DFT results

Compound & Space group & System & Theory & Remark & Result & measured \\
\hline
8H-ZnS & P63mc & -0.5% biaxial strain in the (10-10) plane & LDA & - & electron effective mass 0.15 mₑ & unstrained ZnS (phase not stated): electron mass = 0.28 m_e (300 K) \\
Na$_{2}$NiO$_{2}$ & #139 & - & AM05 & without LO-TO splitting & highest Γ-point phonon frequency 833 cm-1 & - \\
wurtzite BeO & #186 & +1.5% uniaxial strain along [0001] & PBEsol & - & average lateral strain -0.223 % & - \\
rock-salt CdS & - & at 3 GPa & r²SCAN & doubtful: it includes the strain energy of another functional's geometry & enthalpy referenced to the hexagonal wurtzite (WZ) structure -5.80 meV atom⁻¹ & - \\
SbBiSeTe$_{2}$ & - & two-dimensional structure & PBEsol & doubtful & valence band maximum below the vacuum level 5.14 eV & - \\
ordered PbS$_{0.5}$Se$_{0.5}$ & #99 & - & PBEsol & doubtful: it includes the strain energy of another functional's geometry & relative total energy (P4/nmm phase taken as zero) 3.07 meV atom⁻¹ & - \\
β-SnSe & Cmcm & +1.5% biaxial strain in the (010) plane & rev-vdW-DF2 & - & electron effective mass 0.09 mₑ & - \\
Pb$_{4}$SnSe$_{5}$ & #139 & +3% biaxial strain in the (001) plane, other dimensions held & PBEsol & - & mean nearest-neighbour (NN) spacing 3.017 Å; smallest first-neighbour distance of lead 3.019 Å; first-shell Pb bond distance (max.) 3.127 Å & - \\
Rb$_{2}$Fe$_{2}$O$_{3}$ & #62 & - & PBE+U & - & unit-cell edge length a 12.05 Å; unit-cell parameter b 6.279 Å; c lattice constant 8.183 Å & - \\
RuIr$_{3}$Si$_{8}$ & #12 & - & r²SCAN+rVV10 & - & V/N 15.1 A^3/atom & - \\
WReS$_{4}$ & #187 & at 2 GPa & rev-vdW-DF2 & - & density of states within about 0.2 eV of the Fermi energy 0.577 states/eV per atom & - \\
MnFe$_{2}$Ni$_{9}$ & #123 & +1.6% biaxial strain in the (001) plane & MEAM (force field) & - & elastic strain energy 4.480 meV atom⁻¹; direction-averaged in-plane stress σ$_{ip}$ (positive for tension) 3.889 GPa & - \\
CoPtNi6Si4 & Pm & -0.8% uniaxial strain along [010] & PBE & - & unit-cell edge length a 5.170 Å; unit-cell parameter b 3.691 Å; c lattice constant 7.248 Å; density 8.627 g/cm³; mean nearest-neighbour (NN) spacing 2.321 Å; smallest first-neighbour distance of cobalt 2.324 Å & - \\
Co$_{2}$Ni$_{3}$Cu$_{2}$ & #160 & -3% biaxial strain in the (0001) plane, other dimensions held & AM05 & - & net magnetic moment μ 0.68 Bohr magnetons per atom & - \\
ordered In$_{0.5}$Ga$_{0.5}$Se & #164 & +2.4% biaxial strain in the (0001) plane & PET-OMAD-S+D3(BJ) (machine-learned potential) & without LO-TO splitting & highest Γ-point phonon frequency 259 cm-1 & - \\
NiSi & #194 & started as NiAs type & TPSS & - & density of states within about 0.2 eV of the Fermi energy 0.446 states/eV per atom; mean magnitude of the group velocity on the Fermi surface 6.965 10⁵ m/s & - \\
polar orthorhombic HfO$_{2}$ & #29 & -1% uniaxial strain along [100] & PBEsol & - & V/N 10.8 A^3/atom & unstrained HfO2 (P21/c): volume = 11.53 Å³/atom (diffraction) \\
NaLaTi$_{2}$O$_{6}$ & #123 & +2.25% shear strain between [110] and [001] & PBEsol & - & mean nearest-neighbour (NN) spacing 2.074 Å; smallest first-neighbour distance of oxygen 1.879 Å; first-shell O bond distance (max.) 2.017 Å & - \\
θ-Fe$_{3}$C & - & - & PBEsol & - & net magnetic moment μ 1.24 Bohr magnetons per atom & saturation moment per atom = 1.2 μB (cementite, 291 K, average per Fe atom at 18 C) \\
SnSi$_{2}$O$_{6}$ & #5 & +5.4% shear strain between [001] and [010] & PBEsol & - & mean nearest-neighbour (NN) spacing 1.662 Å; smallest first-neighbour distance of silicon 1.622 Å; first-shell Si bond distance (max.) 1.642 Å & - \\
AsPO$_{5}$ & #9 & - & r²SCAN+D3(BJ)-ATM & - & calculated E$_{gap}$ 3.92 eV & - \\
SnZnS$_{2}$ & #160 & - & optB86b-vdW & - & harmonic average of the effective mass of holes over crystal directions 0.649 mₑ & - \\
MgCd2 & C2/m & +2% biaxial strain in the (001) plane & r²SCAN & - & density of states within about 0.2 eV of the Fermi energy 0.277 states/eV per atom & - \\
LiRh$_{2}$As & #225 & at 12 GPa & PBEsol & without LO-TO splitting & highest Γ-point phonon frequency 477 cm-1 & - \\
Ba$_{2}$FeTaO$_{6}$ & #225 & - & HSE06 & - & net magnetic moment μ 0.50 Bohr magnetons per atom & - \\
WCo$_{2}$Ni$_{2}$Si$_{7}$ & #160 & -0.5% biaxial strain in the (0001) plane & SevenNet-l3i5 (machine-learned potential) & - & elastic strain energy 0.460 meV atom⁻¹; direction-averaged in-plane stress σ$_{ip}$ (positive for tension) -1.088 GPa & - \\
TaMoIr$_{3}$Co$_{3}$ & #38 & -0.75% biaxial strain in the (010) plane & PBEsol & - & first-shell Co bond distance (max.) 2.894 Å; strain along the (010) plane normal 0.579 % & - \\
Li$_{2}$InPb & #225 & +2% biaxial strain in the (001) plane & r²SCAN & - & elastic strain energy 1.976 meV atom⁻¹; direction-averaged in-plane stress σ$_{ip}$ (positive for tension) 0.819 GPa & - \\
BaFe$_{2}$HfO$_{6}$ & #123 & - & PBEsol & - & V/N 10.5 A^3/atom & - \\
HfTaC$_{2}$ & #123 & - & PBEsol & - & density of states within about 0.2 eV of the Fermi energy 0.267 states/eV per atom; mean magnitude of the group velocity on the Fermi surface 8.006 10⁵ m/s; Hill-averaged shear modulus G$_{H}$ 216.0 GPa; Young's modulus E in the Hill approximation 522.8 GPa; C$_{11}$ 570.7 GPa; C$_{12}$ 202.9 GPa & HfTaC2 (alloy, Fm-3m): Young's modulus = 559.3 GPa \\
Nb & #225 & - & WC & - & V/N 18.3 A^3/atom & Nb (Im-3m): volume = 17.98 Å³/atom (diffraction) \\
ordered GeS$_{0.5}$Se$_{0.5}$ & #12 & - & MACE-MPA-0 (machine-learned potential) & - & lowest optical-branch frequency at the BZ center (negative for an imaginary mode) -68.53 cm-1 & - \\